DFT results

GW (G0W0@r2SCAN) run on MnHgF2 (space group C2/m), +3% biaxial strain in the (001) plane finished: calculated band gap = 1.8 eV
DFT-PBEsol run on rhombohedral zinc selenide (space group R3m, No. 160), (0001) plane strained biaxially by +1% finished: volume = 23 Å³ per atom [experiment: unstrained ZnSe (F-43m): volume = 22.76 Å³/atom (diffraction)]
DFT-PBEsol run on orthorhombic VCoO4 (space group Cmmm, No. 65) finished: volume = 9 Å³ per atom
DFT-r2SCAN run on YMnNi4 (space group F-43m) finished: density of states within about 0.2 eV of the Fermi level = 0.704 states/eV per atom, spin polarisation near the Fermi level = -66.10 %, largest spin moment on one atom = 4.085 μB
DFT-PBEsol run on SrCaIr2In8 (space group Pmm2) finished: density of states within about 0.4 eV of the Fermi level = 0.281 states/eV per atom
DFT-r2SCAN run on trigonal Bi3CuAuCo (space group P-3m1, No. 164), under an applied pressure of 6 GPa finished: volume = 21 Å³ per atom
rev-vdW-DF2 run on monoclinic Pt2TaS3Se3 (space group Cm, No. 8), (100) plane strained biaxially by +2.4% finished: volume = 21 Å³ per atom
DFT-PBEsol run on Cs2KYBr6 (space group Fm-3m), +3.6% biaxial strain in the (001) plane finished: mean electron mass = 0.37 electron masses
DFT-r2SCAN run on TaAgCu (space group P4/nmm) finished: volume = 16 Å³ per atom
TM run on rhombohedral MgCaO4 (space group R-3, No. 148), P-1 configuration, 50% heteroatomic pairs finished: mean electron mass = 1.18 electron masses
GLLB-SC run on chalcopyrite AgGaS2 (space group I-42d) finished: hole mass (harmonic mean over directions) = 0.547 m_e
OFR2 run on GeSi2C2Sn (space group I-4m2) finished: calculated band gap = 0.0 eV
mBEEF run on rhombohedral Pt3Te2 (space group R32, No. 155) finished: volume = 20 Å³ per atom
DFT-HSE06 run on Heusler Co2MnSi, (111) plane strained biaxially by -2% finished: density of states within about 0.2 eV of the Fermi level = 0.188 states/eV per atom, spin polarisation near the Fermi level = 77.45 %, largest spin moment on one atom = 3.388 μB [experiment: unstrained Co2MnSi (L21, Fm-3m): ordered moment = 3.6 μB (for Mn)]
DFT-r2SCAN run on tetragonal AuNa2K3O2Te (space group P-4m2, No. 115) finished: mean electron mass = 1.03 electron masses
DFT-HSE06 run on orthorhombic MgSr2BaTe4 (space group Cmmm, No. 65), P2/m configuration, 62% heteroatomic pairs finished: energy relative to the P2/m order with 46% unlike pairs = -39.01 meV/atom